DFT-PBEsol run on T′-lanthanum cuprate, +3% biaxial strain in the (110) plane (remark: without LO-TO splitting) finished: top zone-centre optical mode = 470 1/cm [experiment: unstrained La2CuO4 (Cmce): highest zone-centre phonon 684 cm⁻¹ (10 K, infrared reflectance with Kramers-Kronig analysis)]